Calculated properties

Formula, Space group, System, Theory, Remark, Top optical phonon [cm⁻¹], experimental value
Ga2AlAs3, "I-4m2, No. 119", -, PBEsol, without LO-TO splitting, 373, -
Sn2CuIn, "P4/mmm, No. 123", -, HSE03, without LO-TO splitting, 132, -
NbGa, "Cmcm, No. 63", -, PBEsol, without LO-TO splitting, 304, -
RbPbTlBr6, P312, -0.75% biaxial strain in the (11-20) plane, r2SCAN, without LO-TO splitting, 145, -
Ba2CrSbO6, "Fm-3m, No. 225", under biaxial strain of +0.75% in the (111) plane, HSE06, without LO-TO splitting, 751, -
RbAu3S2, P-3m1, -, PBEsol+D3(BJ), doubtful: it relaxed to a cell whose proportions differ from the given one's by over 8%; without LO-TO splitting, 349, -
CdZn3S4, "P-4m2, No. 115", -, HSE12+SOC, without LO-TO splitting, 332, -
Ba2BeN2, "I4/mmm, No. 139", uniaxial strain ε = +1.5% along [100], PBEsol, without LO-TO splitting, 1175, -
tetragonal platinum(II) sulfide, -, uniaxial strain ε = -1% along [100], PBEsol0+SOC, without LO-TO splitting, 496, -
BNbO4, "I-4, No. 82", -, PET-OMat-S (machine-learned potential), without LO-TO splitting, 1102, -
In4HgSeTe2, "P2/m, No. 10", P = 1 GPa, PET-MAD-S 1.6 (machine-learned potential), without LO-TO splitting, 126, -
InGa2Al3Sb6, "P3m1, No. 156", P = 3 GPa, r2SCAN, without LO-TO splitting, 346, -
LaNbO4, P4/nbm, -, SevenNet-0 (machine-learned potential), without LO-TO splitting, 748, "LaNbO4 (C2/c): highest zone-centre phonon 803 cm⁻¹ (at room temperature, by Raman spectroscopy, on a polycrystal)"
Ge2SnS2Se4, "P3m1, No. 156", -, rVV10, "doubtful: differences from other cells or methods may come from unequal k-meshes, smearings or other settings; without LO-TO splitting", 308, -
HfNb2C2, Immm, -, PET-MAD-S 1.6 (machine-learned potential), without LO-TO splitting, 634, -
2H-silicon, -, "under biaxial strain of +1.5% in the (0001) plane, other dimensions fixed", PET-OMat-S (machine-learned potential), without LO-TO splitting, 487, "unstrained Si (4-layer polytype, P63/mmc): highest zone-centre phonon 516 cm⁻¹ (powder, Raman at room temperature)"